We ran r2SCAN+D4 on hexagonal Fe2(SeO3)3 (No. 176) (remark: in its own antiferromagnetic order) and found that its magnetic moment is 0.0 μB per atom.
We ran revPBE+D3 on orthorhombic Mn2SiO4 (No. 62) (remark: D3 may have made this false; in its own antiferromagnetic order) and found that its magnetic moment is 0.0 μB per atom.
We ran SCAN on BaMnO3 (P63mc) (remark: in its own antiferromagnetic order) and found that its magnetic moment is 0.0 μB per atom.
When anti-CdCl2-type Y2C is calculated with r2SCAN+D3, the magnetic moment is 0.1 μB per atom.
When orthorhombic TiOBr (No. 59) is calculated with HSE06+D3 (remark: in its own antiferromagnetic order), the magnetic moment is 0.0 μB per atom.
When rhombohedral CrF3 (No. 167) is calculated with optB88-vdW (remark: in its own antiferromagnetic order), the magnetic moment is 0.0 μB per atom.
When Ce2O3 (P-3m1) is calculated with SCAN (remark: in its own antiferromagnetic order), the magnetic moment is 0.0 μB per atom.
When helvite (Be3Mn4Si3O12S) is calculated with revPBE (remark: in its own antiferromagnetic order), the magnetic moment is 0.0 μB per atom.
When orthoferrite TmFeO3 is calculated with revPBE+D3 (remark: in its own antiferromagnetic order; 4f moments left out), the magnetic moment is 0.0 μB per atom.
We ran revPBE on rhombohedral NaYbS2 (No. 166) (remark: in its own antiferromagnetic order) and found that its magnetic moment is 0.0 μB per atom. Experimentally, it has a saturation moment per atom of 0.4 μB (in a saturating field, in the basal plane, high-field magnetization).
We ran r2SCAN+rVV10 on orthorhombic NiSO4 (No. 63) (remark: in its own antiferromagnetic order) and found that its magnetic moment is 0.0 μB per atom.
When T′-Nd2CuO4 (No. 139) is calculated with revPBE (remark: 4f moments left out), the magnetic moment is 0.0 μB per atom.
We ran r2SCANh on A15 Cr3Ir and found that its magnetic moment is 0.1 μB per atom.
When NiCr2O4 (Fd-3m) is calculated with PBEsol, the magnetic moment is 0.1 μB per atom. In experiments on it, the saturation moment per atom is 0.0457 μB (spinel).
We ran r2SCAN0 on monoclinic WCl4 (No. 12) and found that its magnetic moment is 0.0 μB per atom.
When CoTiO3 (R-3) is calculated with revPBE+D3 (remark: D3 may have made this false; in its own antiferromagnetic order), the magnetic moment is 0.0 μB per atom.